Computed values

Formula; Space group; Case; Method; Remark; Volume [Å³/atom]; experimental value
ordered KGaS1.5Te0.5; P3m1; pressurized to 1 GPa; rVV10; -; 30.1; -
ordered Mg0.8Zn0.2S0.8Te0.2; I-4; -; MACE-MPA-0 (machine-learned potential); -; 24.4; -
Nb1 O7 Si2 Zr1; C2; -; DFT-PBEsol; doubtful: the cells may be in different spin or electronic states, so their differences needn't come from the stated change; 11.8; -
ordered Sr0.5Ca0.5NbB4; Immm; -; r²SCAN+SOC; -; 10.8; -
LaCoGe; P4/nmm; -; DFT-HSE06; doubtful; 22.1; volume = 20.60 Å³/atom (diffraction)
Cl4 S1 Sc4 Se3; Fmm2; -; rVV10; -; 24.6; -
ordered Sc0.5Al0.5N; P4/mmm; pressurized to 1.5 GPa; DFT-r2SCAN; -; 10.0; -
sodium carbide (NaC); Immm; -; DFT-PBEsol; -; 17.5; volume = 18.05 Å³/atom (diffraction)
Be4 Cd1 S2 Se3; Imm2; -; PET-MAD-S 1.6 (machine-learned potential); -; 17.9; -
H1 Na1 Se1 Zn1; R-3m; -; PET-OMAD-S (machine-learned potential); -; 18.1; -
orthorhombic tridymite (SiO2); C222_1; (001) biaxial strain, ε = +1%; PET-OMat-S (machine-learned potential); -; 15.9; unstrained SiO2 (C2221): volume = 15.08 Å³/atom (diffraction)
ordered Sr0.5Ca0.5Sn2Se3; C2/m; -; rMS-RPBEl; -; 28.7; -